* Co6NiPd (Pmm2): GGA-PBEsol magnetic moment per atom 1.34 μB/atom
* AuRbK3Br2Cl (Pm): r2SCAN meta-GGA (remark: doubtful) hole eff. mass (directional harmonic avg.) 2.116 m0
* NaO2Cl (C2/c), (1 1 0) facet, d_slab = 12.9 Å: TASK electron affinity 1.09 eV
* TiTe5 (Cmcm), 2D slab, layer count 2: r2SCAN meta-GGA (remark: doubtful) electron work function 4.45 eV
* Pb5SSe2Te2 (C2/m), neutral V_Se, cell size N_atoms = 30: r2SCAN meta-GGA average outward displacement of the defect's nearest neighbors -0.139 angstrom, maximum host-atom displacement 0.453 angstrom
* AlRuZr4C2 (P-6m2): GGA-PBEsol calculated E_gap 0.00 eV
* Zn7AuPt2 (P3m1), (11-20) facet, d_slab = 6.4 Å: r2SCAN meta-GGA (remark: doubtful) DOS within ~0.2 eV of E_F 0.388 states/eV per atom
* SnPb4Se4Te (Cm), (0 1 0) facet, d_slab = 4.3 Å: HSE06 hybrid DFT calculated direct gap E_g,dir 1.865 eV [experiment: bulk SnPb4Se4Te (alloy, Fm-3m): band gap 0.14 eV (300 K, handbook value)]
* YLaO3 (P-6m2), neutral Y_La, 45-atom host supercell, chemical potentials taken from the elemental phases: PET-OMat-S (machine-learned potential) formation energy E_f -0.34 eV
* Al3Ga2Zn2 (C2/m): GGA-PBEsol B_0 73 GPa
* CdNi4Dy (F-43m): r2SCAN meta-GGA (remark: not the ground state) DOS within ~0.4 eV of E_F 1.362 states/eV per atom, spin polarization near E_F -59.52 %, maximum site-projected spin moment 4.672 μ_B
* Ga8N5P3 (P3m1), As_N (site 1 of 5), 1 of 15 replaced: PET-OMat-S (machine-learned potential) ΔE_sub 0.50 eV
* BaCaZnSe3 (Cmcm), La substituting for Ba, 1 in 6: SOGGA11 (remark: doubtful: it includes the strain energy of another functional's geometry) ΔE_sub 0.98 eV
* Al4Au3La2Si2 (Cmmm), neutral La_i, 33-atom host supercell, chemical potentials taken from the elemental phases: MACE-MPA-0 (machine-learned potential) formation energy E_f 1.88 eV
* Ti5Ge (Cmmm), (1 0 0) facet, d_slab = 3.9 Å: HSE06 hybrid DFT DOS within ~0.2 eV of E_F 0.678 states/eV per atom
* Sc2Rh6B (Fm-3m): HSE06 hybrid DFT DOS within ~0.4 eV of E_F 0.516 states/eV per atom
* FeCuSb, (100)-oriented film, t ≈ 8 Å, outermost Cu atoms replaced with Ag: GGA-PBEsol electron work function 4.53 eV
* SnLiRbCl6 (P312), (11-20) facet, d_slab = 6.5 Å: PBEsol+D3(BJ) ionization potential 7.00 eV
* Sc5Si2Bi (Fmmm), neutral V_Bi, cell size N_atoms = 32: r2SCAN meta-GGA average outward displacement of the defect's nearest neighbors -0.024 angstrom, maximum host-atom displacement 0.043 angstrom
* NiMnSc2O6 (P21/c), (0 1 0) facet, d_slab = 10.7 Å: HISS (remark: not the ground state) calculated E_gap 3.30 eV
* Bi3Te2Se2 (C2/m), (001) surface, 14.8 Å film: HSE06 hybrid DFT electron work function 4.01 eV
* Co3Mo2Si4 (Imm2): SevenNet-l3i5 (machine-learned potential) formation energy -0.33 eV per atom
* GaCd2AgS4 (Pmn21), Pt_Ag, 1 of 4 replaced: r2SCAN meta-GGA ΔE_sub 1.71 eV
* rock-salt GaTe (Fm-3m): r2SCAN+SOC DOS within ~0.4 eV of E_F 0.376 states/eV per atom
* TaNb2Al9 (C2/m), (100) surface, 4.3 Å film: GGA-PBEsol electron work function 4.26 eV
* SrPd2Ga (P63/mmc): HSE06 hybrid DFT calculated E_gap 0.00 eV
* GaAl3N4 (P-4m2), neutral Al vacancy (site 1 of 2), 32-atom cell, from the pure elements: r2SCAN+rVV10 formation energy E_f 9.76 eV
* AlZn4Au5 (P4/mmm), Ag_Zn (next to 1 Al, 8 Au and 5 Zn), 1 of 16 replaced: r2SCAN meta-GGA DOS within ~0.4 eV of E_F 0.220 states/eV per atom
* Zr3C2N (P-3m1), (10-10) facet, d_slab = 5.7 Å: GGA-PBEsol electron work function 4.00 eV
* Ti4Zr2HfN7 (R3m), B_N (site 7 of 7), doped with 4.76% boron: GGA-PBEsol DOS within ~0.4 eV of E_F 0.363 states/eV per atom
* Pd3In (Pm-3m), (311) surface, 7.2 Å film: r2SCAN meta-GGA DOS within ~0.2 eV of E_F 0.689 states/eV per atom
* V2Ti2HfN5 (I4/mmm), (1 1 0) facet, d_slab = 8.5 Å: MACE-MPA-0 (machine-learned potential) surface formation energy 1.13 J/m2